DFT results

Compound, Symmetry, System, measured, Theory, Remark, Result
Ca₃Bi₂I₆, R3̄m, -, -, HSE, -, calculated least direct gap 1.13 eV
Sn3(PO4)Br3, R3, -, -, HSE, -, calculated least direct gap 4.17 eV
Tl₂SnTe₅, I4/mcm, -, -, HSE, -, calculated least direct gap 0.32 eV
GeF3, Fm-3m, -, -, HSE, -, calculated least direct gap 5.94 eV; density 3.26 g/cm³; energy above competing phases 6 meV/atom
NdC4SeI, Pm, no spin, -, r²SCAN+rVV10, 4f levels left out, calculated least direct gap 0.07 eV
K₂TeI₆, P4₂/m, -, -, HSE, -, calculated least direct gap 2.63 eV
NaCaSb, P6̄2m, -, -, HSE, -, calculated least direct gap 1.52 eV
As2Te10Cl4, P1, -, -, HSE, -, calculated least direct gap 1.25 eV
LiSbS₂, Pnma, -, -, HSE, -, calculated least direct gap 2.37 eV
Ca2TiGeO6, I4/m, -, -, HSE, -, calculated least direct gap 4.68 eV; density 4.60 g/cm³; energy above competing phases 44 meV/atom
PbCdOCl2, C2/m, -, -, HSE, -, calculated least direct gap 3.83 eV; density 5.95 g/cm³; energy above competing phases 10 meV/atom
PbSb2O6-type MnSb₂O₆, -, -, "MnSb2O6 (P321): band gap = 1.78 eV (nanostructure, photoacoustic spectroscopy)", r²SCAN+U+rVV10, -, calculated least direct gap 1.95 eV
Li₄Al₃H₁₃, P4̄3m, -, -, r²SCAN, -, calculated least direct gap 6.17 eV
InSiI₅, P2₁/m, -, -, r²SCAN+rVV10, -, calculated least direct gap 2.78 eV
Tl₂Pt₃S₄, Fmmm, -, -, HSE, -, calculated least direct gap 1.68 eV
ordered Na₂Se₀.₇₅S₀.₂₅, R3̄m, -, -, HSE, -, calculated least direct gap 3.04 eV
Tl₂PdBr₆, Fm3̄m, -, -, HSE, -, calculated least direct gap 1.17 eV
YMgAsSe, R3m, -, -, HSE, -, calculated least direct gap 2.52 eV; density 4.80 g/cm³
Sb3AsO6, R-3m, -, -, GGA-PBE, -, calculated least direct gap 3.49 eV
FeOF, Cm, -, "FeOF (rutile, P42/mnm): density = 4.53 g/cm³ (directly observed density)", HSE, -, calculated least direct gap 3.75 eV; density 4.52 g/cm³
rocksalt CsF, -, -, -, GGA-PBE, -, calculated least direct gap 5.57 eV
Ti₂O₃(SO₄), Cccm, -, -, HSE, -, calculated least direct gap 5.12 eV; density 2.23 g/cm³
FrRbI₂, R3̄m, -, -, HSE, -, calculated least direct gap 4.69 eV
Al₂TeS₂, Cc, -, -, HSEsol, -, calculated least direct gap 2.35 eV; density 3.33 g/cm³; energy above competing phases 74 meV/atom